Calculated properties

AgAlAs2P2 [C2], under 0.5 GPa pressure
functional: DFT-PBEsol
cell parameter a: 10.19 Å
cell length b: 4.306 Å
c: 7.164 Å
D_calc: 4.751 g/cm3
mean nearest-neighbor separation: 2.367 Å
shortest bond length from Al to its first coordination sphere: 2.401 Å

ZrNb7N8 [C2/m], +2% equibiaxial strain in (010), other strain components zero
functional: DFT-PBE
theoretical energy band gap: 0.0 eV

L12 TaIr3 [Pm-3m]
functional: optB88-vdW
single-crystal elastic constant C44: 244.6 GPa
isotropic Poisson ratio (VRH): 0.241
polycrystalline longitudinal elastic wave velocity v_l: 5.365 km/s
speed of sound (shear waves, polycrystal): 3.135 km/s
Debye characteristic temperature from elastic data: 417.9 K

rocksalt CrC
functional: DFT (LDA)
volume per atom: 8 Å3/atom

In4NPAs2 [Cm], +2.4% biaxial strain in the (001) plane, other dimensions held
functional: PET-OMAD-S (machine-learned potential)
E_strained − E_unstrained: 12.21 meV/atom
direction-averaged in-plane stress σ_ip (positive for tension): 3.234 GPa

delafossite CuInO2 [R-3m]
functional: DFT-r2SCAN
remark: without LO-TO splitting
highest Γ-point phonon frequency: 672 cm⁻¹
measured: highest zone-centre phonon 678 cm⁻¹ (3-layer polytype, powder, Raman)

GaInP2 [P3m1]
functional: PBE0
theoretical direct band gap: 2.311 eV
measured: GaInP2 (alloy, F-43m): band gap 1.9 eV (295 K)

CaCdAsI [P-6m2]
functional: DFT-PBE
lowest q = 0 optical phonon frequency ν_opt (minus sign if imaginary): -59.00 cm⁻¹

HfMoN2F2 [P-4m2]
functional: revPBE
largest atomic spin magnetic moment: 1.757 μB

Rb2AuGaH6 [Fm-3m]
functional: DFT-PBEsol
heat of formation: -0.1 eV per atom

Al4P3As [R3m], +1.5% shear, axes [0001] and [11-20]
functional: DFT-PBE
lowest q = 0 optical phonon frequency ν_opt (minus sign if imaginary): 69.39 cm⁻¹
mean high-frequency relative permittivity: 8.466
n_avg (long-wavelength limit, mean over directions): 2.910

Nb3Mo3Al2 [Pmm2]
functional: revTPSS
density of states within about 0.2 eV of the Fermi energy: 0.916 states/eV per atom

hcp Cu [P63/mmc]
functional: DFT-PBEsol
lowest q = 0 optical phonon frequency ν_opt (minus sign if imaginary): 108.1 cm⁻¹

In3GaSe3S [P3m1]
functional: SevenNet-l3i5+D3(BJ) (machine-learned potential)
bulk modulus: 31 GPa

L21 LuCu2In
functional: DFT-PBEsol
cell parameter a: 6.445 Å
D_calc: 10.34 g/cm3
mean nearest-neighbor separation: 2.791 Å
shortest bond length from In to its first coordination sphere: 2.791 Å
longest In bond length in the first coordination shell: 2.791 Å
measured: a = 6.509 Å (MnCu2Al type)

LaRu2P2 [I4/mmm]
functional: DFT-r2SCAN
density of states within about 0.2 eV of the Fermi energy: 0.455 states/eV per atom

PbPSe3 [P21/c]
functional: DFT-PBEsol
remark: doubtful: it includes the strain energy of another functional's geometry
heat of formation: -0.3 eV per atom

GeSi2O6 [C222], biaxially strained by +1.2% in the (100) plane
functional: HSE06@PBE
theoretical energy band gap: 6.6 eV

CdSnSe2 [P4mm]
functional: rev-vdW-DF2
density of states within about 0.2 eV of the Fermi energy: 0.220 states/eV per atom
Fermi velocity averaged over the Fermi surface: 4.296 10⁵ m/s

CuAu-type LiBi
functional: DFT-PBE
resistivity–mean free path product in the basal plane: 8.651 10⁻¹⁶ Ω m²
c-axis resistivity–mean free path product: 15.54 10⁻¹⁶ Ω m²

TaNbCN [P3m1], biaxially strained by -3.6% in the (10-10) plane
functional: PET-MAD-S 1.6 (machine-learned potential)
lowest q = 0 optical phonon frequency ν_opt (minus sign if imaginary): 103.6 cm⁻¹

InGa5N6 [Cm], +3% strain along [100], no Poisson relaxation
functional: PBE+D3(BJ)
hole eff. mass (directional harmonic avg.): 0.342 m_0

NaBr2F [P4/mmm]
functional: revTPSS
volume per atom: 24 Å3/atom

In8Te2Se5S, sheet, +3% uniaxial strain in its plane, at right angles to a shortest lattice vector, other dimensions held
functional: DFT-PBEsol
conduction band minimum below the vacuum level: 4.5 eV

FeCoNi2B2 [Fmm2]
functional: rVV10
density of states within about 0.2 eV of the Fermi energy: 0.963 states/eV per atom
near-E_F spin polarization: -37.87 %
largest atomic spin magnetic moment: 1.948 μB

Cd2SnGeO6 [R3], +1% biaxial strain in the (0001) plane
functional: DFT-PBEsol
conduction-band effective mass: 0.13 m_0

TaNbC2 [P-3m1]
functional: MACE-MPA-0 (machine-learned potential)
speed of sound (shear waves, polycrystal): 4.233 km/s
Debye characteristic temperature from elastic data: 624.8 K

CdHgZn2Te4 [I-4], +0.75% uniaxial strain along [110]
functional: DFT-PBEsol
volume per atom: 31 Å3/atom

InAl4PN6 [P3m1], on the lattice of InAl4BN6
functional: DFT-PBEsol
density of states within about 0.4 eV of the Fermi energy: 0.104 states/eV per atom

Nb2TiVO8 [Pmmm], biaxially strained by -1.5% in the (001) plane
functional: DFT-PBEsol
volume per atom: 11 Å3/atom

Li4Cl3Br [C2/m], biaxially strained by +3% in the (001) plane
functional: HSE06@PBE
theoretical direct band gap: 6.669 eV

SnGeN2 [Ima2], biaxially strained by +1.5% in the (010) plane
functional: DFT-PBEsol
hole eff. mass (directional harmonic avg.): 0.654 m_0